First-principles data

Formula  Space group  Case  Theory  Remark  Result  expt.
K₂NaMnF₆ (potassium sodium manganese fluoride)  I4/mmm  -2.4% equibiaxial strain in (001)  MACE-MPA-0 (machine-learned potential)  -  E(ε) − E(0) 5.144 meV per atom; avg. in-plane stress (+ = tension) -2.335 GPa  -
Tm₄Ni₁₃C₄ (thulium nickel carbide)  Cmmm  -  PBE  -  heat of formation -0.36 eV per atom  -
LiCu₂P₂ (lithium copper phosphide)  I4/mmm  -  PBEsol  -  average DOS within approximately ±0.2 eV of the Fermi level 0.198 states/eV per atom  -
CdZnSSe  P3m1  uniaxial strain ∥ [0001]: -2.4%  HSE06@PBE  -  calculated min. direct gap 2.408 eV  Cd0.5Zn0.5S0.5Se0.5 (wurtzite, P63mc): band gap = 2.43 eV (film, 300 K, optical transmission)
AuGaCl₄ (gold gallium chloride)  C2/m  -  MACE-MPA-0+D3(BJ) (machine-learned potential)  -  volume per atom 25.2 Å³/atom  -
La2NiSnO6  Fm-3m  at 10 GPa  PBE  -  length of lattice vector a 7.884 angstrom; theoretical density 7.470 g cm⁻³; avg. NN distance r_NN 2.119 angstrom; average distance from the Ni site to its 6 nearest neighbors 1.946 angstrom  -
Ba2ZrSnO6  P4/mmm  at 12 GPa  PBE  -  total (electronic + ionic) dielectric constant 22.8  -
half-Heusler TiCoSb  -  -  GW (G0W0 from PBE)  -  calculated min. direct gap 1.961 eV  -
monoclinic ZrO₂  P2₁/c  -  r2SCAN  doubtful  orientationally averaged effective hole mass (harmonic average) 2.694 m_0  -
SnGeS2  R-3m  -  PBEsol  without LO-TO splitting  highest phonon wavenumber at q = 0 (without LO–TO splitting) 231 cm-1  -
Si₄CSn₃  Pm  -  PBEsol  doubtful: the k-mesh, or the interpolation on it, may be too coarse  average DOS within approximately ±0.2 eV of the Fermi level 0.203 states/eV per atom  -
Co₄GaGe₃ (cobalt gallium germanide)  R3  -1% equibiaxial strain in (11-20)  PBEsol  -  average DOS within approximately ±0.2 eV of the Fermi level 0.714 states/eV per atom; degree of spin polarisation around E_F -48.95 %; largest local spin magnetic moment μ_spin 0.261 μB; E(ε) − E(0) 2.489 meV per atom; avg. in-plane stress (+ = tension) -3.269 GPa  -
Ga3As2Sb  P3m1  on the lattice of In3As2Sb  r2SCAN  doubtful  average DOS within approximately ±0.2 eV of the Fermi level 0.037 states/eV per atom  -
Ge₃Sn  P-4m2  -  PET-OMAD-S (machine-learned potential)  -  c44 36.23 GPa; isotropic Poisson ratio (VRH) 0.279; Vickers hardness predicted by an empirical model 4.315 GPa; polycrystalline longitudinal sound velocity 4.132 km s⁻¹; transverse wave speed c_T in a polycrystalline solid 2.289 km s⁻¹; θ_D from the mean sound velocity 257.5 K  -
MgMn₄O₈ (magnesium manganese oxide)  R-3m  -  SevenNet-l3i5 (machine-learned potential)  -  volume per atom 11.8 Å³/atom  -
V₃CrO₈ (vanadium chromium oxide)  Cmmm  -  optB86b-vdW  -  calculated E_gap 0.00 eV  -
AlIn₄GaS₆ (aluminum indium gallium sulfide)  -  isolated sheet  PBE  doubtful  electron affinity χ 4.36 eV  -
pyrite-type PtSb₂  -  -  PBE  -  isotropic Poisson ratio (VRH) 0.278; polycrystalline longitudinal sound velocity 4.145 km s⁻¹; transverse wave speed c_T in a polycrystalline solid 2.297 km s⁻¹; θ_D from the mean sound velocity 266.4 K  Debye temperature = 325 K (single crystal, 300 K, calorimetric, approximate, heat capacity)
Li₂BiAsF₁₂  P-1  uniaxial strain ∥ [001]: -0.5%  vdW-DF  -  conduction-band effective mass 2.11 m_0  -
Sn₂Si₃C₄Ge  R3m  -0.5% equibiaxial strain in (0001)  MACE-MPA-0 (machine-learned potential)  -  E(ε) − E(0) 0.513 meV per atom; avg. in-plane stress (+ = tension) -1.112 GPa  -
WMoRu5Ir  Amm2  -  PBEsol  -  volume per atom 13.9 Å³/atom  -
Si₂GeO₆  C222  -1.2% equibiaxial strain in (100)  PBEsol  doubtful  orientationally averaged effective hole mass (harmonic average) 2.732 m_0  -
Pb₂ZnS₂Se  Cm  -  PBE  doubtful: the cell's symmetry or starting geometry may have kept it from a lower structure  theoretical density 6.886 g cm⁻³; avg. NN distance r_NN 2.709 angstrom; length of lattice vector a 7.182 angstrom; cell length b 3.959 angstrom; c-axis length 10.57 angstrom; β angle of the conventional unit cell 92.78 °  -
PtCu₂Al intermetallic  Cmmm  -  EAM (force field)  doubtful: it relaxed to a cell whose proportions differ from the given one's by over 8%  volume per atom 13.2 Å³/atom  -